GGA-PBEsol gives Pd [Fm-3m] a lattice constant a of 3.873 Å, a density of 12.16 g/cm³, a mean distance to the nearest neighbour of 2.739 Å, a shortest distance from Pd to its first shell of neighbours of 2.739 Å and a longest distance from Pd to its first shell of neighbours of 2.739 Å. In the lab, Pd (Fm-3m) shows a = 3.891 Å and a density of 12.03 g/cm³ (fcc, 298 K). MACE-MPA-0+D3(BJ) (machine-learned potential) gives tetragonal bismuthyl bromide [P4/nmm, No. 129] (+2.4% biaxial strain parallel to (001)) an energy relative to the unstrained cell of 10.47 meV/atom and a mean in-plane stress, positive in tension of 3.310 GPa. PBE+D3(BJ) gives W3MoSe8 [Imm2] (-1.5% biaxial strain in the (010) plane) a lattice constant a of 3.231 Å, a lattice constant b of 25.70 Å, a lattice constant c of 5.597 Å, a density of 9.142 g/cm³, a mean distance to the nearest neighbour of 2.525 Å and a shortest distance from Mo to its first shell of neighbours of 2.521 Å. GGA-PBEsol predicts that Ca2TiSiO6 [P4/mmm] (-0.5% uniaxial strain along [110]) has a volume of 10 Å³/atom. Experiment gives unstrained Ca2TiSiO6 (Fm-3m) a volume of 10.17 Å³/atom (diffraction). GGA-PBE gives bcc indium metal a theoretical band gap of 0.0 eV. When In (I4/mmm) is measured, the band gap is 0 eV (a metal, no gap). GGA-PBE gives ordered VS0.5Se1.5 [P3m1, No. 156] a net moment of 0.3 μB/atom. PET-OMat-S (machine-learned potential) predicts that Ti2Pb3SiO9 [P4/mmm, No. 123] (at a pressure of 7.5 GPa) has a volume of 11 Å³/atom. PET-OMat-S (machine-learned potential) gives CuCoNi2 [P-6m2] a bulk modulus of 181 GPa. MACE-MPA-0 (machine-learned potential) predicts that TiWO5 (titanium tungsten oxide) [Pm, No. 6] (at a pressure of 7.5 GPa) has a volume of 12 Å³/atom. AM05 gives ordered Ta0.5Nb0.5C [R-3m, No. 166] (at a pressure of 6 GPa) a volume of 11 Å³/atom. PET-MAD-S 1.6 (machine-learned potential) gives ordered CsSn0.5Ge0.5I3 [P4/mmm, No. 123] a lowest optical phonon at the zone centre (negative if imaginary) of -98.71 cm⁻¹. MACE-MPA-0 (machine-learned potential) predicts that anti-bixbyite triberyllium diphosphide has an energy of formation of -0.3 eV/atom. MS2 predicts that TiNbN2 (titanium niobium nitride) [P-6m2, No. 187] has a theoretical band gap of 0.0 eV. GGA-PBE gives stishovite (silicon(IV) oxide) a bulk modulus of 270 GPa. In the lab, it shows a bulk modulus of 316 GPa (stishovite, adiabatic). PET-OMat-S (machine-learned potential) predicts that SrAlGa intermetallic [P-6m2, No. 187] has a volume of 27 Å³/atom. B3PW91 gives zinc-blende GaSb [F-43m] a theoretical band gap of 0.6 eV. Experiment gives GaSb (F-43m) a band gap of 0.81 eV (zincblende, 4 K).